Compound	Symmetry	Theory	Remark	Result	experiment
CIn2Te	R3m	PET-OMAD-S+D3(BJ) (machine-learned potential)	-	elastic constant C44 5.65 GPa; Poisson's ratio (Hill average) 0.361; longitudinal speed of sound in a polycrystal 3.646 km/s; transverse speed of sound in a polycrystal 1.702 km/s; elastic Debye temperature 199.3 K	-
Na2NbO6Ta	R3	MACE-MPA-0 (machine-learned potential)	-	elastic constant C44 47.42 GPa; highest zone-centre vibration of the computed cell 906.0 cm⁻¹; Poisson's ratio (Hill average) 0.278; longitudinal speed of sound in a polycrystal 5.806 km/s; transverse speed of sound in a polycrystal 3.219 km/s; elastic Debye temperature 461.1 K	-
Cl2CsO6Rb	R3m	PBE	-	elastic constant C44 6.22 GPa; highest zone-centre vibration of the computed cell 898.6 cm⁻¹; energy of mixing from RbO3Cl and CsO3Cl in the R3m structure 2.811 meV/atom; Poisson's ratio (Hill average) 0.280; longitudinal speed of sound in a polycrystal 2.218 km/s; transverse speed of sound in a polycrystal 1.227 km/s	-
AlInO3	R3c	SevenNet-l3i5+D3(BJ) (machine-learned potential)	-	elastic constant C44 89.84 GPa; Poisson's ratio (Hill average) 0.264; longitudinal speed of sound in a polycrystal 7.051 km/s; transverse speed of sound in a polycrystal 3.993 km/s; elastic Debye temperature 607.0 K	-
ordered SnS1.5Te0.5	R-3m	PBEsol	doubtful	elastic constant C44 22.91 GPa; Poisson's ratio (Hill average) 0.340; longitudinal speed of sound in a polycrystal 3.342 km/s; transverse speed of sound in a polycrystal 1.647 km/s; elastic Debye temperature 187.1 K	-
C2SiTa	P63mc	PET-OMat-S (machine-learned potential)	-	elastic constant C44 44.16 GPa	-
ordered In0.5Al0.5Sb	P-4m2	PBEsol	-	elastic constant C44 31.48 GPa; Poisson's ratio (Hill average) 0.284; longitudinal speed of sound in a polycrystal 4.013 km/s; transverse speed of sound in a polycrystal 2.205 km/s; elastic Debye temperature 230.9 K	-
zinc silicon nitride (ZnSiN2)	R3m	PET-MAD-S 1.6 (machine-learned potential)	-	elastic constant C44 81.86 GPa	-
ordered In0.5Ga0.5Sb	P3m1	PBEsol+D3	doubtful	elastic constant C44 19.63 GPa; Poisson's ratio (Hill average) 0.306; Vickers hardness (empirical estimate) 3.313 GPa; longitudinal speed of sound in a polycrystal 3.733 km/s; transverse speed of sound in a polycrystal 1.972 km/s; elastic Debye temperature 207.8 K	-
AsBr2KSn2	P-6m2	PET-OMAD-S (machine-learned potential)	-	elastic constant C44 16.08 GPa; Poisson's ratio (Hill average) 0.344; longitudinal speed of sound in a polycrystal 3.086 km/s; transverse speed of sound in a polycrystal 1.503 km/s; elastic Debye temperature 161.9 K	-
HgZnSe2	P3m1	PBE	doubtful	elastic constant C44 15.95 GPa; Poisson's ratio (Hill average) 0.339; longitudinal speed of sound in a polycrystal 3.304 km/s; transverse speed of sound in a polycrystal 1.632 km/s; elastic Debye temperature 181.8 K	-
YScN2	P4/mmm	PBE	-	elastic constant C44 139.1 GPa; Poisson's ratio (Hill average) 0.197; longitudinal speed of sound in a polycrystal 8.333 km/s; transverse speed of sound in a polycrystal 5.121 km/s; elastic Debye temperature 711.5 K	-
ordered ZnSe0.5S0.5	P-4m2	SevenNet-l3i5 (machine-learned potential)	-	elastic constant C44 35.45 GPa; Poisson's ratio (Hill average) 0.326; longitudinal speed of sound in a polycrystal 4.647 km/s; transverse speed of sound in a polycrystal 2.360 km/s; elastic Debye temperature 281.4 K	-
InGaSSe	P63mc	MACE-MPA-0+D3(BJ) (machine-learned potential)	-	elastic constant C44 16.11 GPa; Poisson's ratio (Hill average) 0.245	-
InSbSeTe2	R3m	PET-MAD-S 1.6+D3(BJ) (machine-learned potential)	-	elastic constant C44 10.16 GPa; Poisson's ratio (Hill average) 0.300	-
PbSe5Sn4	I4/mmm	PET-OMAD-S (machine-learned potential)	-	elastic constant C44 9.44 GPa; Poisson's ratio (Hill average) 0.308; longitudinal speed of sound in a polycrystal 3.442 km/s; transverse speed of sound in a polycrystal 1.812 km/s; elastic Debye temperature 201.7 K	-
MgHgZnTe3	P3m1	PET-MAD-S 1.6 (machine-learned potential)	-	elastic constant C44 13.61 GPa; Poisson's ratio (Hill average) 0.326; longitudinal speed of sound in a polycrystal 3.262 km/s; transverse speed of sound in a polycrystal 1.658 km/s; elastic Debye temperature 173.3 K	-
GeSiW	I4mm	MACE-MPA-0 (machine-learned potential)	-	elastic constant C44 140.4 GPa; Poisson's ratio (Hill average) 0.216; longitudinal speed of sound in a polycrystal 6.149 km/s; transverse speed of sound in a polycrystal 3.702 km/s; elastic Debye temperature 500.8 K	-
GaO3Y	R32	PBEsol	-	elastic constant C44 59.49 GPa; highest zone-centre vibration of the computed cell 629.6 cm⁻¹; Poisson's ratio (Hill average) 0.335; longitudinal speed of sound in a polycrystal 6.717 km/s; transverse speed of sound in a polycrystal 3.344 km/s; elastic Debye temperature 488.0 K	-
Ge3N8Zr3	R-3m	PET-MAD-S 1.6 (machine-learned potential)	-	elastic constant C44 73.69 GPa	-
Al2C3Hf5	R-3m	SevenNet-l3i5 (machine-learned potential)	-	elastic constant C44 73.29 GPa	-
SZO (SrZrO3)	P4/mbm	MACE-MPA-0+D3(BJ) (machine-learned potential)	-	elastic constant C44 86.19 GPa; Poisson's ratio (Hill average) 0.250; longitudinal speed of sound in a polycrystal 7.120 km/s; transverse speed of sound in a polycrystal 4.110 km/s; elastic Debye temperature 561.4 K	SrZrO3 (Pnma): Poisson's ratio = 0.25
ordered In0.5Ga0.5Se	R3m	PET-OMAD-S+D3(BJ) (machine-learned potential)	-	elastic constant C44 15.04 GPa; Poisson's ratio (Hill average) 0.264	-
ordered Sn0.5Si0.5C	R3m	PBE	-	elastic constant C44 97.99 GPa	-
Cd3Hg2Te7Zn2	R3m	PET-OMat-S+D3(BJ) (machine-learned potential)	-	elastic constant C44 12.20 GPa	-
CdHgSSe	P3m1	PBE	doubtful	elastic constant C44 12.29 GPa; Poisson's ratio (Hill average) 0.363; longitudinal speed of sound in a polycrystal 3.260 km/s; transverse speed of sound in a polycrystal 1.513 km/s; elastic Debye temperature 166.2 K	-
Mg3SiO5	P4/nmm	SevenNet-l3i5 (machine-learned potential)	-	elastic constant C44 93.62 GPa; highest zone-centre vibration of the computed cell 982.5 cm⁻¹; Poisson's ratio (Hill average) 0.273; longitudinal speed of sound in a polycrystal 8.666 km/s; transverse speed of sound in a polycrystal 4.842 km/s; elastic Debye temperature 726.9 K	-
CoNiPt	P3m1	MACE-MPA-0 (machine-learned potential)	-	elastic constant C44 87.90 GPa	-
PbS2Zn	R3m	PET-MAD-S 1.6 (machine-learned potential)	-	elastic constant C44 12.52 GPa; Poisson's ratio (Hill average) 0.308; longitudinal speed of sound in a polycrystal 3.466 km/s; transverse speed of sound in a polycrystal 1.826 km/s; elastic Debye temperature 209.9 K	-
Al2C3NbTi4	R3m	PET-MAD-S 1.6 (machine-learned potential)	-	elastic constant C44 130.8 GPa	-
Sc2O3	R-3c	rigid-ion Morse (force field)	-	elastic constant C44 111.8 GPa; Poisson's ratio (Hill average) 0.294; longitudinal speed of sound in a polycrystal 9.338 km/s; transverse speed of sound in a polycrystal 5.044 km/s; elastic Debye temperature 737.4 K	Sc2O3 (Ia-3): Poisson's ratio = 0.288 (polycrystal, 99.8% dense, ultrasonic pulse-echo), longitudinal speed of sound = 8.803 km/s (polycrystal, 99.8% dense, ultrasonic pulse-echo), transverse speed of sound = 4.801 km/s (polycrystal, 99.8% dense, ultrasonic pulse-echo)
ordered Sn0.5Ge0.25Si0.25	R3m	PET-OMat-S (machine-learned potential)	-	elastic constant C44 23.73 GPa; Poisson's ratio (Hill average) 0.274; Vickers hardness (empirical estimate) 3.503 GPa; longitudinal speed of sound in a polycrystal 3.923 km/s; transverse speed of sound in a polycrystal 2.189 km/s; elastic Debye temperature 236.2 K	-